According to PET-OMat-S (machine-learned potential), CaLa2Se3 (P-3m1) has a shear modulus (VRH average) of 28.71 GPa, an E_VRH of 73.84 GPa, a C11 of 91.13 GPa, a C12 of 32.91 GPa, a C13 of 46.52 GPa and a C33 of 84.28 GPa.

According to hybrid DFT (HSE06), HfRuFe4 (F-43m) has a formation enthalpy of -0.18 eV per atom.

According to DFT (r2SCAN), Mg2Cd2S3Se (P3m1) has a lattice constant a of 4.134 Å, a cell length c of 13.44 Å, a crystal density of 3.744 g/cc and a mean nearest-neighbour (NN) spacing of 2.504 Å.

According to DFT (PBEsol), Mn2FeAl (P4/mmm) (on the lattice of Mn2FeGa) has a density of states N(E) averaged over approximately EF ± 0.2 eV of 0.809 states/eV per atom, a Fermi-surface average of vF of 2.611 10⁵ m/s, a spin polarisation near the Fermi level of 12.63 % and a largest local magnetic moment (spin contribution) of 1.885 Bohr magnetons.

At the DFT (r2SCAN) level, LaCo2Si2 (Fmmm) shows a volume of 16.0 Å^3/atom. As measured, LaCo2Si2 (I4/mmm) has a volume of 16.27 Å³/atom (diffraction).

At the r2SCAN+D3(BJ) level, ScHBrI (P6_3mc) shows a volume of 21.5 Å^3/atom.

According to r2SCAN+rVV10, MoRu2Ni (P-6m2) has a volume of 13.3 Å^3/atom.

According to rSCAN, MgTaSb (P4/nmm) (on the lattice of MgHfSb) has a computed bandgap of 0.00 eV.

At the hybrid DFT (HSE06) level, Ta2Ru (I4/mcm) shows a density of states N(E) averaged over approximately EF ± 0.2 eV of 0.668 states/eV per atom.

At the DFT (r2SCAN) level, CaMg2NAs (P4/mmm) shows an electron band mass of 0.07 m0.

At the r2SCAN+D3(BJ) level, Ba2Sb2O5 (P2_1/c) (remark: doubtful: it includes the strain energy of another functional's geometry) shows a formation enthalpy of -2.27 eV per atom.

At the hybrid DFT (HSE06) level, W6MoSn (Pm-3) shows a volume of 16.3 Å^3/atom.

According to SevenNet-l3i5 (machine-learned potential), MgSc2GeO6 (P-3m1) has a frequency of the lowest Γ-point optical mode (negative values denote imaginary frequencies) of 51.39 cm⁻¹.

At the DFT (PBEsol) level, LiAg3TiSe2S2 (Cmm2) shows a compression modulus of 37 GPa.

According to HSE06+D3, O1-NiO2 (P-3m1) (+1.2% shear strain between [1-100] and [0001]) has a mean nearest-neighbour (NN) spacing of 1.846 Å, a shortest O–X distance (X in the first shell) of 1.846 Å and a distance from O to its farthest first-shell neighbor of 1.846 Å.

According to SevenNet-l3i5 (machine-learned potential), VGaFe2 (P4/mmm) has a volume of 12.0 Å^3/atom.

According to DFT (PBEsol), K2ZrWO6 (Fm-3m) has a formation enthalpy of -2.63 eV per atom.

According to DFT (PBEsol), SrMg2Sn2 (I4/mmm) has a volume of 27.6 Å^3/atom.

According to DFT (r2SCAN), Ba2Ir2CoRhB4 (C222) has a formation enthalpy of -0.51 eV per atom.

According to PET-OMAD-S (machine-learned potential), Ga5N2P3 (Imm2) (remark: without LO-TO splitting) has a maximum zone-center phonon frequency (no LO-TO splitting) of 554 cm⁻¹.

According to PET-MAD-S 1.6 (machine-learned potential), HfRu2Sb2 (I4/mmm) has a volume of 19.8 Å^3/atom.

At the hybrid DFT (HSE06) level, MgCdZnWO6 (R3) shows a computed minimum direct band gap of 4.441 eV.

At the DFT (PBEsol) level, Sn3ZnSSe3 (R3m) shows a formation enthalpy of -0.41 eV per atom.

At the SevenNet-0 (machine-learned potential) level, Ti3Mo2 (R-3m) shows a frequency of the lowest Γ-point optical mode (negative values denote imaginary frequencies) of 81.73 cm⁻¹.